Computed values

compound  space group  case  method  remark  result  lab value
Rb$_3$TaSe$_4$  I-42m, No. 121  -  PET-OMat-S (machine-learned potential)  -  formation energy -1.07 eV per atom  -
ScAlN$_2$  R-3m, No. 166  -  r2SCAN meta-GGA  -  theoretical bandgap 1.16 eV  -
PbSiGe2  P-4m2  -  GGA-PBEsol  -  softest optical mode frequency at q = 0 (negative if unstable) 49.81 cm-1  -
ZrMoN$_2$  P-3m1, No. 164  -1.5% biaxial strain parallel to (0001)  GGA-PBE  -  volume per atom 10.9 Å³ per atom  -
InGaP$_2$  P3m1, No. 156  +0.8% biaxial strain parallel to (0001)  MACE-MPA-0 (machine-learned potential)  without LO-TO splitting  highest Γ-point phonon frequency 335 cm-1  unstrained InGaP2 (alloy, F-43m): highest zone-centre phonon 372 cm⁻¹ (infrared transmission)
Y$_2$ZrSiO$_7$  Cm, No. 8  -  r2SCAN meta-GGA  -  calculated density 4.226 g/cm³; ⟨d$_{NN}$⟩ 1.855 Å; lattice parameter a 6.843 Å; lattice parameter b 9.218 Å; c-axis length 5.193 Å; cell angle beta (conventional cell) 101.1 degrees  -
rock-salt scandium monoselenide  Fm-3m, No. 225  -  PET-OMat-S (machine-learned potential)  -  Hill-averaged shear modulus G$_H$ 29.86 GPa; modulus of elasticity (Hill average) 79.83 GPa; elastic modulus C$_{11}$ 180.5 GPa; elastic modulus C$_{12}$ 31.89 GPa; elastic modulus C$_{44}$ 14.46 GPa; Poisson's ratio (Hill) 0.337  -
ScLuAl$_2$O$_6$  P-3m1, No. 164  under 5 GPa pressure  MACE-MPA-0+D3(BJ) (machine-learned potential)  -  volume per atom 10.5 Å³ per atom  -
Al$_2$NP  R3m, No. 160  under +3.38% shear between [0001] and [1-100]  PBE+D3(BJ)  -  ⟨d$_{NN}$⟩ 2.022 Å; shortest N–X distance (X in the first shell) 1.899 Å; longest N–X distance (X = first-shell neighbor) 2.062 Å  -
Mg$_4$As$_2$S  P4/mmm, No. 123  -  GGA-PBE  -  volume per atom 22.2 Å³ per atom  -
CuGaBr$_4$  -  two-dimensional crystal, +2% in-plane biaxial strain  HSE06 hybrid DFT  -  theoretical E$_g$^dir 1.901 eV  -
Hf$_2$SSe$_3$  P3m1, No. 156  -  PBE+D3(BJ)  doubtful: the gap is so narrow that the bands may be inverted  electron effective mass 0.44 m_0  -
CdHfO$_3$ (cadmium hafnate)  C2/m, No. 12  -  GGA-PBEsol  -  calculated density 8.295 g/cm³; lattice parameter b 3.255 Å; c-axis length 7.248 Å; cell angle beta (conventional cell) 106.7 degrees  -
K3Na2Cl5  Immm  +1% uniaxial strain along [010], other dimensions held  GGA-PBEsol  -  energy relative to the unstrained structure 0.004 meV atom⁻¹; uniaxial tensile stress (negative in compression) 0.443 GPa  -
GaSc$_4$N$_5$  R-3m, No. 166  -  PET-OMat-S (machine-learned potential)  -  K$_0$ 198 GPa  -
In2Ga2P3Sb  Amm2  +1% biaxial strain in the (010) plane  LAK  -  theoretical E$_g$^dir 0.251 eV  -
SrCu$_2$O$_3$  Cmmm, No. 65  under 3 GPa pressure  DFT-LDA  -  electronic DOS in a window of about ±0.2 eV centered on the Fermi energy 0.296 states/eV per atom  -
ThOs$_2$Si$_2$  I4/mmm, No. 139  -  TPSS  -  electronic DOS in a window of about ±0.2 eV centered on the Fermi energy 0.499 states/eV per atom  -
Hg$_2$F  P-3m1, No. 164  -  PET-MAD-S 1.6 (machine-learned potential)  -  volume per atom 19.0 Å³ per atom  -
AlVO$_4$ (aluminium orthovanadate)  I-4m2, No. 119  +1% biaxial strain parallel to (100)  GGA-PBE  -  energy relative to the unstrained structure 1.733 meV atom⁻¹; ⟨σ$_∥$⟩ (tension positive) 3.063 GPa  -
VMoSe$_5$  I4mm, No. 107  -  MS2  doubtful: it includes the strain energy of another functional's geometry  formation energy 0.06 eV per atom  -
CdInAlO$_4$  R3m, No. 160  -  TPSS  -  theoretical E$_g$^dir 1.097 eV  -
MgZnSSe  Pmm2, No. 25  uniaxially strained by +2% along [001]  PET-OMat-S (machine-learned potential)  -  volume per atom 23.5 Å³ per atom  -
BaCoNiF$_6$  Cc, No. 9  -  PBE+U  -  largest local spin magnetic moment μ$_{spin}$ 2.790 Bohr magnetons  -
VH2  Fm-3m  on the lattice of TiH2  WC  -  electronic DOS in a window of about ±0.2 eV centered on the Fermi energy 0.579 states/eV per atom; Fermi velocity averaged over the Fermi surface 2.987 10⁵ m/s; largest local spin magnetic moment μ$_{spin}$ 0.000 Bohr magnetons  -
Cu$_2$CdSnO$_4$  P312, No. 149  -  r2SCAN meta-GGA  -  electronic DOS in a window of about ±0.4 eV centered on the Fermi energy 0.137 states/eV per atom; relative energy vs. P-3m1 ordering -260.7 meV atom⁻¹  -
WSTe  Cm, No. 8  -  HSE06 hybrid DFT  -  theoretical bandgap 1.33 eV  -
YB$_6$ (yttrium hexaboride)  Pm-3m, No. 221  -  DFT-LDA  -  volume per atom 9.5 Å³ per atom  -
ZrSnSSe3  P3m1  -  PBE+D3(BJ)  -  calculated density 5.425 g/cm³; ⟨d$_{NN}$⟩ 2.660 Å; lattice parameter a 3.758 Å; c-axis length 11.98 Å; average nearest-neighbor distance at the 6-coordinate Zr site 2.638 Å  -
Hf$_2$SnSiO$_8$  I-4m2, No. 119  -  GGA-PBEsol  -  theoretical E$_g$^dir 3.478 eV  -
AgPO$_3$ (silver(I) metaphosphate)  Fd-3m, No. 227  -  SevenNet-0+D3(BJ) (machine-learned potential)  -  volume per atom 10.1 Å³ per atom  AgPO3 (P21/c): volume 13.11 Å³/atom (diffraction)
ZnSnPAs  P3m1, No. 156  -  DFT-LDA  -  elastic modulus C$_{44}$ 23.31 GPa  -